Computed values

| crystal | space group | system | functional | theoretical bandgap [eV] | expt. |
|---|---|---|---|---|---|
| RuSe2 | C2/m | sheet, 3 layers | HSE06+D3 | 1.04 | bulk RuSe2 (Pa-3): band gap 0.9 eV |
| YSc2S3 | P-3m1 | (11-20) surface, 7.4 Å film | PBEsol | 0.00 | - |
| monoclinic Hf5C4N(110) slab | C2/m | 12.3 Å film | GAM | 0.00 | - |
| monoclinic cesium thallium bromide (Cs2Tl3Br5) | C2/m | - | HSE06 | 3.79 | - |
| rhombohedral indium bismuth telluride (InBiTe2) | R3m | (11-20) slab, 11.0 Å film | HSE06 | 0.98 | - |
| hexagonal intermetallic Hf2Fe3Sn(10-10) slab | P63/mmc | 8.8 Å film | r²SCAN | 0.00 | - |
| CrCo2Ge Heusler alloy | - | - | HSE06 | 0.00 | - |
| Y2Co3Ge | P63/mmc | (10-10) surface, 4.5 Å film | HSE06 | 0.00 | - |
| tetragonal SrCuSF(100) slab | P4/nmm | 9.7 Å film | SG4 | 1.57 | bulk SrCuSF (P4/nmm): band gap 3.1 eV |
| monoclinic manganese tin sulfide (MnSnS4) | P2/m | - | LDA | 0.00 | - |
| monoclinic RuSbAs(100) slab | P21/c | 10.8 Å film | r²SCAN | 0.00 | - |
| tetragonal intermetallic MgPd8(100) slab | I4/mmm | 16.5 Å film | HSE06 | 0.00 | - |